{"compound": "NiPd₃Co₄", "space_group": "C222", "method": "DFT-LDA", "electronic DOS in a window of about ±0.2 eV centered on the Fermi energy [states/eV per atom]": 1.249, "spin polarization near the Fermi level [%]": -73.39, "largest on-site spin moment [μ_B]": 1.812}
{"compound": "V₄GaSi", "space_group": "P4/mmm", "method": "HSE06 hybrid DFT", "lowest zone-centre optic mode frequency (negative when imaginary) [cm^-1]": 155.4}
{"compound": "CsNaCdO₂", "space_group": "C2/m", "method": "GGA-PBEsol", "remark": "doubtful", "directional harmonic mean hole mass ⟨1/m_h*⟩⁻¹ [m_e]": 2.032}
{"compound": "chalcopyrite ZnSiP2", "space_group": "I-42d", "system": "+1.5% biaxial strain in the (001) plane", "experimental value": "unstrained ZnSiP2 (chalcopyrite, I-42d): smallest direct gap = 2.98 eV (A transition, pseudodirect material)", "method": "SOGGA11", "theoretical direct band gap [eV]": 0.645}
{"compound": "MnGa", "space_group": "P2₁3", "method": "PET-OMat-S (machine-learned potential)", "mean atomic volume [Å3/atom]": 14.0}
{"compound": "pyrite-type platinum diphosphide", "experimental value": "volume = 15.40 Å³/atom (diffraction)", "method": "HSE06 hybrid DFT", "mean atomic volume [Å3/atom]": 15.4}
{"compound": "La₃CoSb", "space_group": "Pm3̄m", "method": "MACE-MPA-0 (machine-learned potential)", "ΔH_f [eV per atom]": -0.57}
{"compound": "BaCu₂O₂", "space_group": "I4₁/amd", "experimental value": "volume = 16.48 Å³/atom (diffraction)", "method": "mBEEF", "mean atomic volume [Å3/atom]": 17.0}
{"compound": "MoSnPb", "space_group": "Ima2", "method": "PET-OMat-S (machine-learned potential)", "isotropic aggregate V_S [km s⁻¹]": 2.362, "Debye temperature (elastic) [K]": 277.9}
{"compound": "InAlO₃", "space_group": "R3̄", "method": "GGA-PBEsol", "bulk modulus K [GPa]": 199}
{"compound": "Al₅Bi₂AsSb₂", "space_group": "R3m", "method": "optB88-vdW", "remark": "doubtful: it includes the strain energy of another functional's geometry", "ΔH_f [eV per atom]": -0.20}
{"compound": "MgGa₂SnN₄", "space_group": "I4̄2m", "method": "TM", "directional harmonic mean hole mass ⟨1/m_h*⟩⁻¹ [m_e]": 0.340}
{"compound": "SnGeAs₂", "space_group": "I4̄2d", "method": "PET-MAD-S 1.6 (machine-learned potential)", "remark": "doubtful: it relaxed to a cell whose proportions differ from the given one's by over 8%", "mean atomic volume [Å3/atom]": 25.6}
{"compound": "YNb2Al4", "space_group": "I4/mmm", "method": "TPSS", "electronic DOS in a window of about ±0.2 eV centered on the Fermi energy [states/eV per atom]": 0.528}
{"compound": "Ru₂IrZn₆Pd₃", "space_group": "Cmmm", "method": "PET-MAD-S 1.6 (machine-learned potential)", "maximum phonon frequency at Γ (simulation cell) [cm^-1]": 230.3}
{"compound": "In₄TeSe₂S", "space_group": "Pm", "method": "r2SCAN+D3(BJ)", "a [Å]": 7.003, "length of lattice vector b [Å]": 4.063, "lattice parameter c [Å]": 8.948, "calculated density [g cm⁻³]": 5.253, "mean NN distance [Å]": 2.626, "β angle of the conventional unit cell [degrees]": 105.3}
{"compound": "ScTiCo₄Al₂", "space_group": "P4/mmm", "method": "BLYP", "ΔH_f [eV per atom]": -0.59}
{"compound": "ScAlGe", "space_group": "P6̄2m", "method": "r2SCAN meta-GGA", "mean atomic volume [Å3/atom]": 17.8}
{"compound": "Ge₂Si₃C₃", "space_group": "P3m1", "system": "[112̄0], [11̄00] shear strain component = +4.5%", "method": "PET-OMAD-S (machine-learned potential)", "remark": "without LO-TO splitting", "maximum zone-center phonon frequency (no LO-TO splitting) [cm^-1]": 798}
{"compound": "Pb₃GeS₃Se", "space_group": "Pmmm", "method": "PET-OMAD-S (machine-learned potential)", "remark": "without LO-TO splitting", "maximum zone-center phonon frequency (no LO-TO splitting) [cm^-1]": 197}
{"compound": "SrMgO₂", "space_group": "P4/nmm", "method": "HSE06 hybrid DFT", "theoretical E_g [eV]": 4.75}
{"compound": "LiInTe2", "space_group": "P-3m1", "method": "HSE06 hybrid DFT", "bulk modulus K [GPa]": 35}
{"compound": "NaLi2BiBr6", "space_group": "R3", "method": "rSCAN", "remark": "doubtful: it includes the strain energy of another functional's geometry", "ΔH_f [eV per atom]": -1.49}
{"compound": "SrCa₂LiN", "space_group": "P4/mmm", "method": "HSE06 hybrid DFT", "remark": "doubtful: it includes the strain energy of another functional's geometry", "ΔH_f [eV per atom]": -0.30}
{"compound": "r-BN", "space_group": "R3m", "system": "-1.5% uniaxial strain along [11-20]", "experimental value": "unstrained BN (rhombohedral, ABC stacking, R3m): highest zone-centre phonon = 1366 cm⁻¹ (powder, Raman spectroscopy)", "method": "rev-vdW-DF2", "remark": "without LO-TO splitting", "maximum zone-center phonon frequency (no LO-TO splitting) [cm^-1]": 1384}
{"compound": "CaLaPdCu", "space_group": "F4̄3m", "method": "vdW-DF-C09", "ΔH_f [eV per atom]": -0.40}
{"compound": "Ca₂NiAuIn₄", "space_group": "Amm2", "method": "v2-sregTM", "electronic DOS in a window of about ±0.2 eV centered on the Fermi energy [states/eV per atom]": 0.396}
{"compound": "CaRhNiGe₂", "space_group": "I4̄m2", "method": "SevenNet-l3i5 (machine-learned potential)", "bulk modulus K [GPa]": 86}
{"compound": "MgScTiCSn", "space_group": "Pmmm", "system": "+1.5% uniaxial strain along [010]", "method": "HSE03", "lowest zone-centre optic mode frequency (negative when imaginary) [cm^-1]": 122.8}
{"compound": "Be₂Sn₂P₃Sb", "space_group": "C2", "method": "GGA-PBEsol", "remark": "without LO-TO splitting", "maximum zone-center phonon frequency (no LO-TO splitting) [cm^-1]": 578}
{"compound": "Sn₃CGe₂", "space_group": "I4̄m2", "method": "r2SCAN meta-GGA", "lowest zone-centre optic mode frequency (negative when imaginary) [cm^-1]": 51.98}
{"compound": "CdV₂Te₄", "space_group": "C2/m", "system": "lattice parameters set to MgV₂Te₄ values", "method": "MACE-MPA-0 (machine-learned potential)", "remark": "without LO-TO splitting", "maximum zone-center phonon frequency (no LO-TO splitting) [cm^-1]": 210}